{"formula": "beta-Sr2SiO4", "case": "substitutional Ag impurity at the Sr site (AgSr) (8-fold site), sublattice concentration 1/8", "xc": "r2SCAN", "lattice constant a [Å]": 5.754, "lattice constant b [Å]": 7.102, "lattice constant c [Å]": 11.16, "mean distance from the doped site to its 8 nearest neighbours [Å]": 2.635, "change in volume per atom [%]": -0.312}
{"formula": "BaGa2O4", "sg": "Cc", "case": "Sn substituting for Ga (site 1 of 2), 1 in 8", "xc": "HSE06", "lattice constant a [Å]": 7.442, "lattice constant b [Å]": 13.68, "lattice constant c [Å]": 5.922, "mean distance from the doped site to its 4 nearest neighbours [Å]": 2.062, "change in volume per atom [%]": 2.036}
{"formula": "AuAsTe", "sg": "No. 29", "xc": "HSE06+D3", "remark": "doubtful: a label or description may not fit the structure that was computed", "lattice constant a [Å]": 6.021, "lattice constant b [Å]": 8.301, "lattice constant c [Å]": 6.165, "mean spacing of the layers [Å]": 8.301}
{"formula": "MgPdF6", "sg": "No. 148", "case": "substitutional Ca impurity at the Mg site (CaMg), sublattice concentration 1/4", "xc": "r2SCAN", "lattice constant a [Å]": 4.989, "lattice constant c [Å]": 13.88, "mean distance from the doped site to its 6 nearest neighbours [Å]": 2.213, "change in volume per atom [%]": 3.976}
{"formula": "V2AlC MAX phase", "sg": "No. 194", "case": "substitutional Si impurity at the C site (Si_C), sublattice concentration 1/8", "xc": "r2SCAN", "lattice constant a [Å]": 2.930, "lattice constant c [Å]": 13.16, "mean distance from the doped site to its 6 nearest neighbours [Å]": 2.202, "change in volume per atom [%]": 3.621}
{"formula": "Cu2ZnSnS4", "sg": "No. 82", "case": "substitutional I impurity at the S site (IS), x_I = 25%", "xc": "r2SCAN", "lattice constant a [Å]": 5.660, "lattice constant c [Å]": 11.47, "mean distance from the doped site to its 4 nearest neighbours [Å]": 2.946, "change in volume per atom [%]": 15.50}
{"formula": "Zn3Mo2O9", "sg": "No. 11", "xc": "r2SCAN", "lattice constant a [Å]": 7.755, "lattice constant b [Å]": 7.103, "lattice constant c [Å]": 8.365, "β of the conventional cell [°]": 117.3, "expt.": "a = 7.757, b = 7.132, c = 8.37 Å (diffraction, on the paper's own axes)"}
{"formula": "InSiTe3", "sg": "No. 162", "case": "substitutional Tl impurity at the Si site (TlSi), x_Tl = 25%", "xc": "r²SCAN+D3(BJ)", "lattice constant a [Å]": 7.130, "lattice constant c [Å]": 7.267, "mean distance from the doped site to its 4 nearest neighbours [Å]": 2.771, "change in volume per atom [%]": 2.333}
{"formula": "Mg2C3", "sg": "Pnnm", "case": "Re substituting for Mg, 12.5% Re", "xc": "r2SCAN", "lattice constant a [Å]": 5.201, "lattice constant b [Å]": 6.507, "lattice constant c [Å]": 3.638, "mean distance from the doped site to its 5 nearest neighbours [Å]": 2.099, "change in volume per atom [%]": -1.701}
{"formula": "Ti5WCo4", "sg": "P4/mmm", "xc": "r2SCAN", "lattice constant a [Å]": 3.029, "lattice constant c [Å]": 14.72, "density [g/cm³]": 8.100, "mean distance to the nearest neighbour [Å]": 2.581, "shortest distance between two atoms [Å]": 2.539}
{"formula": "MnCo5Ga6", "sg": "Immm", "xc": "PBEsol", "lattice constant a [Å]": 3.995, "lattice constant b [Å]": 5.808, "lattice constant c [Å]": 12.00}
{"formula": "NaBiZr2O6", "sg": "No. 146", "case": "substitutional Sn impurity at the Bi site (SnBi), sublattice concentration 1/4", "xc": "HSE06", "lattice constant a [Å]": 5.697, "lattice constant c [Å]": 14.40, "mean distance from the doped site to its 6 nearest neighbours [Å]": 2.269, "change in volume per atom [%]": -1.083}